compound & symmetry & system & method & remark & result & lab value \\
\hline
Al$_4$ZnSi & I4$_1$/amd, No. 141 & - & LDA & - & DOS within ~0.4 eV of E$_F$ 0.384 states/eV per atom & - \\
Cu$_4$Hg$_4$As$_3$P & I4mm, No. 107 & - & vdW-DF3-opt2 & - & DOS within ~0.4 eV of E$_F$ 0.360 states/eV per atom & - \\
Ti$_2$W$_2$S$_7$Se & P3m1, No. 156 & - & r²SCAN+SOC & - & DOS within ~0.4 eV of E$_F$ 0.256 states/eV per atom & - \\
Zr4W4Al3Ga & Amm2 & on the lattice of Zr4Nb4Al3Ga & r2SCAN & - & DOS within ~0.4 eV of E$_F$ 0.511 states/eV per atom & - \\
PtMn & P4/mmm & -0.8% uniaxial strain along [001] & r²SCAN+rVV10 & doubtful: the run may have ended in a false, metastable or unconverged electronic or spin state & DOS within ~0.4 eV of E$_F$ 0.333 states/eV per atom; largest on-site spin moment 4.004 Bohr magnetons & unstrained PtMn (P4/mmm): ordered moment = 4.3 μB (powder, for Mn, 295 K, neutron diffraction) \\
Ti$_4$Y$_4$Si$_3$Ge & I4mm, No. 107 & - & HSE06 & - & DOS within ~0.4 eV of E$_F$ 0.687 states/eV per atom & - \\
Cr8Al3C & P422 & - & PBEsol+SOC & - & DOS within ~0.4 eV of E$_F$ 0.954 states/eV per atom & - \\
Al$_3$CoSc$_3$SiGe & P$\bar{6}$, No. 174 & - & PBEsol & - & DOS within ~0.4 eV of E$_F$ 0.358 states/eV per atom; polycrystalline shear modulus in the Voigt-Reuss-Hill approximation 87.03 GPa; Young's modulus E in the Hill approximation 207.5 GPa; maximum phonon frequency at Γ (simulation cell) 387.9 cm-1; Sc$_3$CoAl$_3$Ge$_2$–Sc$_3$CoAl$_3$Si$_2$ mixing energy (P$\bar{6}$2m endmembers as reference) -0.010 meV atom⁻¹; Voigt-Reuss-Hill Poisson ratio ν$_{VRH}$ 0.192 & - \\
MoCuO$_4$-III & - & ε$_{biax}$ = -4.5% in the (010) plane, all other strains zero & PBEsol & not the ground state; doubtful: two programs disagree under PBEsol & DOS within ~0.4 eV of E$_F$ 0.346 states/eV per atom; largest on-site spin moment 0.000 Bohr magnetons; strain energy per atom 39.51 meV atom⁻¹; average in-plane stress (tensile positive) -14.77 GPa & - \\
Al$_4$Pt$_3$Co & R3, No. 146 & - & TM & - & DOS within ~0.4 eV of E$_F$ 0.537 states/eV per atom & - \\
IrNi$_3$La$_4$ & Pm, No. 6 & - & r2SCAN & - & DOS within ~0.4 eV of E$_F$ 1.105 states/eV per atom; maximum phonon frequency at Γ (simulation cell) 253.8 cm-1; LaIr–LaNi mixing energy (R$\bar{3}$m endmembers as reference) -16.05 meV atom⁻¹ & - \\
Al$_2$Ga$_4$NSb$_5$ & P3m1, No. 156 & - & PBEsol & - & DOS within ~0.4 eV of E$_F$ 0.149 states/eV per atom & - \\